With PET-OMat-S (machine-learned potential), we obtain for Ti2Si3C3Sn2 (space group #156) an atomic volume of 15.6 Å³/atom.

Calculations on HfSn3S3Se5 (space group #156) with DFT-LDA yield an atomic volume of 23.1 Å³/atom.

With DFT (PBEsol), we obtain for MgZnO2 (space group Pmc21) an atomic volume of 11.9 Å³/atom.

Calculations on L10 TiGa (+0.8% biaxial strain in the (001) plane) with DFT (PBEsol) yield a relative change in the (001) interplanar spacing of -0.699 %.

With TPSS, we obtain for Ba2TiSnO6 (space group #123) (+3% uniaxial strain along [100], other dimensions held) a computed electronic band gap of 2.25 eV.

Calculations on GaB4N5 (space group #160) (+1% biaxial strain in the (10-10) plane) with PET-OMat-S (machine-learned potential) yield an atomic volume of 7.1 Å³/atom.

Calculations on La3FeAl2O9 (space group #65) with MACE-MPA-0 (machine-learned potential) (remark: without LO-TO splitting) yield a highest Γ-point phonon frequency of 654 cm-1.

With MACE-MPA-0 (machine-learned potential), we obtain for RuB2 (space group Pmmn) (+2.4% biaxial strain in the (001) plane, other dimensions held) a lowest zone-center optical phonon frequency (negative if imaginary) of 133.1 cm-1.

Calculations on Sr2TiBiO6 (space group P4/mmm) (on the lattice of Sr2TiNbO6) with DFT-LDA yield a mean density of states in a window of roughly ±0.2 eV centred on E_F of 0.080 states/eV per atom.

Calculations on CoPtPdMn (space group #47) (-2.4% uniaxial strain along [010]) with DFT-LDA yield a magnetic moment per atom of 0.00 μB/atom.

With DFT (PBEsol), we obtain for double perovskite barium yttrium niobate (-4.5% uniaxial strain along [111], other dimensions held) (remark: doubtful) a strain energy per atom of 24.34 meV atom⁻¹.

Measurements on unstrained SiO2 (quartz, P3121) find a band gap of 9.0 eV (approximate). Calculations on beta-quartz silicon(IV) oxide (-2.4% biaxial strain in the (0001) plane, other dimensions held) with DFT (PBE) yield a computed electronic band gap of 5.87 eV.

Calculations on YPt3B (space group R-3m) with DFT (PBEsol) yield a formation enthalpy of -0.75 eV/atom.

With DFT (PBE), we obtain for PdNi3 (space group Cmmm) an a of 5.150 angstrom, a cell parameter along the b axis of 7.203 angstrom, a unit cell dimension c of 2.620 angstrom, a volumetric mass density of 9.653 g/cm³, an average nearest-neighbour interatomic distance of 2.572 angstrom and a minimum distance from Ni to its nearest neighbors of 2.572 angstrom.

Experiment gives unstrained InP (zinc blende, F-43m) a highest zone-centre phonon of 302 cm⁻¹ (confocal micro-Raman). With PET-MAD-S 1.6 (machine-learned potential), we obtain for InP (indium monophosphide) (+3.6% shear strain between [110] and [001]) (remark: without LO-TO splitting) a highest Γ-point phonon frequency of 296 cm-1.

Calculations on rutile WO2 (space group P42/mnm) (+0.8% biaxial strain in the (001) plane) with DFT (PBE) yield a mean density of states in a window of roughly ±0.2 eV centred on E_F of 0.300 states/eV per atom, a strain energy per atom of 2.978 meV atom⁻¹ and a half-trace of the in-plane stress tensor (compression negative) of 5.193 GPa.

With PW91, we obtain for InScN2 (space group #156) a computed E_g (direct) of 1.771 eV.

Calculations on an ultrathin sheet of WTaTe4 (+0.75% biaxial strain in its plane) with DFT (PBE) (remark: doubtful) yield a strain energy per atom of 1.258 meV atom⁻¹.

With DFT-LDA, we obtain for Ge3Si5C4 (space group #156) (at 1.5 GPa) an atomic volume of 13.8 Å³/atom.

Calculations on FeCo2CSn (space group #123) (+0.75% biaxial strain in the (001) plane) with WC yield a mean density of states in a window of roughly ±0.2 eV centred on E_F of 0.883 states/eV per atom, a spin polarization around the Fermi energy of 4.52 % and a largest on-site spin moment of 0.952 μB.

With SevenNet-0 (machine-learned potential), we obtain for Ti3MoSi2C6 (space group C2) (+1% biaxial strain in the (001) plane) an atomic volume of 12.2 Å³/atom.

In experiments on unstrained PbF2 (Fm-3m), the volume is 17.38 Å³/atom (diffraction). With DFT-LDA, we obtain for fluorite-type lead difluoride (+3% biaxial strain in the (111) plane) an atomic volume of 16.6 Å³/atom.

Calculations on SnPt2ReS8 (space group #8) with rVV10 yield an atomic volume of 20.7 Å³/atom.

Calculations on Ti2VTa2C5 (space group #166) with PET-OMAD-S (machine-learned potential) yield an atomic volume of 10.1 Å³/atom.